Calculated properties

* WMnRh6 (P4/mmm): r²SCAN volume per atom 14 A^3/atom
* Mg3VRh4 (P4/mmm): r²SCAN volume per atom 14 A^3/atom
* CuClF10 (P2_1/c, No. 14): r²SCAN+rVV10 volume per atom 13 A^3/atom [experiment: volume = 14.78 Å³/atom (diffraction)]
* NaPu2F7 (R-3m): r²SCAN+U volume per atom 16 A^3/atom
* FeZn2Ga (I4/mmm, No. 139): r²SCAN volume per atom 13 A^3/atom
* CeCd2 (P6/mmm, No. 191): r²SCAN volume per atom 26 A^3/atom
* Nb12ZnIn3 (Pmmm, No. 47): r²SCAN volume per atom 18 A^3/atom
* Ag2MnGeSe4 (Pmn21): r²SCAN+rVV10 volume per atom 25 A^3/atom